Simulation summary

With vdW-DF, we obtain for MgZrIrGa (#216) a volume of 17.4 Å^3/atom.
In experiments on KMgF3 (Pm-3m), the volume is 12.67 Å³/atom (diffraction). Calculations on parascandolaite (KMgF3) with r²SCAN yield a volume of 12.6 Å^3/atom.
Calculations on RbHgBiCl6 (P312) with MACE-MPA-0 (machine-learned potential) yield a volume of 35.9 Å^3/atom.
Calculations on Ag2Au3Sn (P1) with r2SCAN+SOC yield a volume of 18.2 Å^3/atom.
As measured, unstrained MoO3 (Pnma) has a volume of 12.69 Å³/atom (diffraction). Calculations on MoO3-II (P21/m) (+1.5% biaxial strain in the (001) plane) with rVV10 yield a volume of 13.0 Å^3/atom.
With HSE06, we obtain for Ir3PtRh4 (#166) a volume of 13.9 Å^3/atom.
With HSE12, we obtain for RuCuP (#216) a volume of 13.2 Å^3/atom.
With CHGNet 0.3.0 (machine-learned potential), we obtain for A15 Mo3Sn (#223) (biaxial ε∥ = -2%, (001) plane) a volume of 16.6 Å^3/atom.
With r2SCAN+D3(BJ)-ATM, we obtain for Ga2Al2B3Sb7 (#119) a volume of 23.9 Å^3/atom.
As measured, BaSi2 (P-3m1) has a volume of 25.20 Å³/atom (diffraction). Calculations on trigonal BaSi2 with HSEsol yield a volume of 24.7 Å^3/atom.
Calculations on In2SeS (P2/m) with r2SCAN+D3(BJ) yield a volume of 28.2 Å^3/atom.
In experiments on unstrained CuAlO2 (R-3m), the volume is 10.04 Å³/atom (diffraction). With r²SCAN, we obtain for delafossite CuAlO2 (#166) (biaxial ε∥ = -3%, (11-20) plane) a volume of 9.5 Å^3/atom.
With r2SCAN+SOC, we obtain for W4RhAl5 (#83) a volume of 14.8 Å^3/atom.
With PBEsol, we obtain for ordered Mg0.5Cd0.5S0.5Se0.5 (#156) (2 GPa) a volume of 24.5 Å^3/atom.
Calculations on Ca2VO4 (#227) with r²SCAN yield a volume of 13.2 Å^3/atom.
Calculations on LaYMo2N6 (#6) (+1.2% uniaxial deformation along [001]) with MACE-MPA-0+D3(BJ) (machine-learned potential) yield a volume of 15.6 Å^3/atom.
With LDA, we obtain for Ta3TiV2N6 (#174) a volume of 10.1 Å^3/atom.
Calculations on ScMnNiRh (#47) with optPBE-vdW yield a volume of 14.8 Å^3/atom.
With r²SCAN, we obtain for Mn3InC (#221) a volume of 13.5 Å^3/atom.
Calculations on ordered Si0.625Ge0.375 (#215) with LDA yield a volume of 20.6 Å^3/atom.
With r2SCAN+SOC, we obtain for In5GaS8 (I-4) (at 4 GPa) a volume of 21.3 Å^3/atom.
Calculations on ordered Rb0.2Cs0.2K0.6F (#8) with HSE06 yield a volume of 21.8 Å^3/atom.
With rVV10, we obtain for Hf2ZrRh (#123) (+0.8% uniaxial deformation along [110]) a volume of 20.3 Å^3/atom.
With LDA, we obtain for In2AsN (#123) (8 GPa) a volume of 16.4 Å^3/atom.
With PBEsol, we obtain for In4Bi (P-3m1) (-1.6% uniaxial strain along [1-100]) a volume of 26.8 Å^3/atom.
Calculations on Co2NiAl3 (#12) (biaxial ε∥ = -4.5%, (001) plane) with BEEF-vdW yield a volume of 11.7 Å^3/atom.
Calculations on Sc4LiMg (#2) with PBEsol yield a volume of 22.5 Å^3/atom.
With r²SCAN, we obtain for RhZnAl4 (#141) a volume of 17.0 Å^3/atom.
With LDA, we obtain for ZnHfN2 (#122) a volume of 12.9 Å^3/atom.
Calculations on Ba2MgS3 (#164) with vdW-DF-C09 yield a volume of 26.7 Å^3/atom.
With r2SCAN+rVV10, we obtain for Ti2Sn2PtS10 (#164) a volume of 20.8 Å^3/atom.
With HSE06, we obtain for Lu2O2Te (#164) (biaxial ε∥ = -1%, (10-10) plane) a volume of 17.7 Å^3/atom.